DFT results

[r²SCAN] PdCd2 (space group P-3m1): density of states within about 0.2 eV of the Fermi level = 0.343 states/eV per atom, mean Fermi velocity = 9.025 10⁵ m/s
[LDA] HfIrPtNi (space group Pmmm), at the lattice parameters of TiIrPtNi: density of states within about 0.2 eV of the Fermi level = 0.712 states/eV per atom, mean Fermi velocity = 3.246 10⁵ m/s, largest spin moment on one atom = 0.000 μB
[PBEsol] BaNiCu2 (space group R3m): density of states within about 0.2 eV of the Fermi level = 0.559 states/eV per atom, mean Fermi velocity = 4.751 10⁵ m/s, shear modulus (Hill average) = 24.88 GPa, Young's modulus (Hill average) = 66.19 GPa, elastic constant C11 = 150.3 GPa, elastic constant C12 = 56.44 GPa
[MGGAC] ZrAgPdAu (space group Pmmm), on the lattice of ZrRhPdAu: density of states within about 0.2 eV of the Fermi level = 1.319 states/eV per atom, mean Fermi velocity = 2.337 10⁵ m/s
[LDA] NbMoCN (space group R3m): density of states within about 0.2 eV of the Fermi level = 0.410 states/eV per atom, mean Fermi velocity = 5.107 10⁵ m/s
[r²SCAN] CuAg (space group Fd-3m), on the lattice of PdAg (remark: doubtful): density of states within about 0.2 eV of the Fermi level = 0.311 states/eV per atom
[HISS] MgHfRh4Zn2 (space group P4/mmm): density of states within about 0.2 eV of the Fermi level = 0.257 states/eV per atom
[PBEsol] TiCo4Ag3 (space group I4/mmm) (remark: doubtful): density of states within about 0.2 eV of the Fermi level = 1.175 states/eV per atom, spin polarisation near the Fermi level = -67.27 %, shear modulus (Hill average) = 65.03 GPa, Young's modulus (Hill average) = 172.4 GPa, elastic constant C11 = 228.3 GPa, elastic constant C12 = 154.9 GPa
[HSE03] SrCuSn (space group P6_3/mmc): density of states within about 0.2 eV of the Fermi level = 0.648 states/eV per atom
[LDA] LaHfCu2 (space group P4/mmm), on the lattice of LaHfRh2: density of states within about 0.2 eV of the Fermi level = 1.071 states/eV per atom, mean Fermi velocity = 3.598 10⁵ m/s
[PBEsol] Ca2Au (space group Cmce): density of states within about 0.2 eV of the Fermi level = 0.787 states/eV per atom
[r²SCAN] PtNi2Co3 (space group P4/mmm): density of states within about 0.2 eV of the Fermi level = 0.793 states/eV per atom, spin polarisation near the Fermi level = -62.05 %, largest spin moment on one atom = 2.041 μB
[HSE06] TaO (space group P4/nmm), ε = +2.4% along [001], all other strain components zero: density of states within about 0.2 eV of the Fermi level = 0.542 states/eV per atom, mean Fermi velocity = 4.374 10⁵ m/s
[HSE06] PtAu3 (space group P-6m2): density of states within about 0.2 eV of the Fermi level = 0.306 states/eV per atom, mean Fermi velocity = 10.80 10⁵ m/s
[optPBE-vdW] YLuAgO2 (space group I4mm): density of states within about 0.2 eV of the Fermi level = 0.208 states/eV per atom
[optB86b-vdW] Ta (space group Im-3m), -0.5% biaxial strain in the (111) plane: density of states within about 0.2 eV of the Fermi level = 1.359 states/eV per atom, mean Fermi velocity = 5.941 10⁵ m/s, Drude plasma energy (mean over directions) = 8.985 eV, Drude plasma energy (in the basal plane) = 8.988 eV, Drude plasma energy (along c) = 8.981 eV, resistivity times mean free path, ρλ (mean over directions) = 4.170 10⁻¹⁶ Ω m² [measured: unstrained Ta (Im-3m): plasma energy 6.2 eV, plasma energy 7.2 eV (295 K, Drude fit)]
[LDA] Zn3Al (space group P-6m2): density of states within about 0.2 eV of the Fermi level = 0.369 states/eV per atom
[PBEsol] AgAcPH (space group P4/nmm): density of states within about 0.2 eV of the Fermi level = 0.029 states/eV per atom
[HSE06] TiRuAs (space group P-62m): density of states within about 0.2 eV of the Fermi level = 0.474 states/eV per atom
[AM05] CaLu3 (space group P-6m2): density of states within about 0.2 eV of the Fermi level = 1.620 states/eV per atom, mean Fermi velocity = 1.455 10⁵ m/s
[TPSS] MoIr3 (space group P63/mmc), -0.75% biaxial strain in the (0001) plane: density of states within about 0.2 eV of the Fermi level = 0.589 states/eV per atom
[HISS] SrMgZnAl2 (space group I-4m2), at the lattice parameters of SrMgZnGa2: density of states within about 0.2 eV of the Fermi level = 0.351 states/eV per atom
[SG4] HfTaIr2 (space group Pm): density of states within about 0.2 eV of the Fermi level = 0.579 states/eV per atom, mean Fermi velocity = 3.997 10⁵ m/s
[HISS] HfMnAu4 (space group C2/m), +4.5% shear strain between [010] and [100]: density of states within about 0.2 eV of the Fermi level = 0.258 states/eV per atom, spin polarisation near the Fermi level = 12.67 %, largest spin moment on one atom = 4.604 μB, energy relative to the unstrained cell = 8.966 meV/atom, shear stress = 3.530 GPa
[r²SCAN+rVV10] V4Ni (space group C2/m), (001) in-plane biaxial strain of +3%: density of states within about 0.2 eV of the Fermi level = 0.969 states/eV per atom, energy relative to the unstrained cell = 20.96 meV/atom, mean in-plane stress, positive in tension = 9.079 GPa
[r²SCAN] CaGa3Al (space group I4mm), at 4 GPa: density of states within about 0.2 eV of the Fermi level = 0.168 states/eV per atom
[rev-vdW-DF2] Heusler Ni2ZnGe: density of states within about 0.2 eV of the Fermi level = 0.512 states/eV per atom, mean Fermi velocity = 5.995 10⁵ m/s
[r²SCAN] Al2Ru (space group Pmmm): density of states within about 0.2 eV of the Fermi level = 0.176 states/eV per atom, Drude plasma energy (mean over directions) = 3.804 eV, resistivity times mean free path, ρλ (mean over directions) = 23.29 10⁻¹⁶ Ω m²
[HSE12s] CrPtS2 (space group R-3m) (remark: doubtful: it relaxed to a cell whose proportions differ from the given one's by over 8%): density of states within about 0.2 eV of the Fermi level = 0.200 states/eV per atom, spin polarisation near the Fermi level = 17.34 %, largest spin moment on one atom = 2.944 μB
[HSE12s+SOC] Ba3LaC4 (space group I4/mmm), on the lattice of Ba3LaO4 (remark: doubtful: a missing or small moment may come from starting with too little spin, or none): density of states within about 0.2 eV of the Fermi level = 0.625 states/eV per atom
[MGGAC] MoAs2 (space group C2/m), +4.5% [001] uniaxial strain: density of states within about 0.2 eV of the Fermi level = 0.231 states/eV per atom
[AM05] LaAu2In2 (space group I4/mmm): density of states within about 0.2 eV of the Fermi level = 0.532 states/eV per atom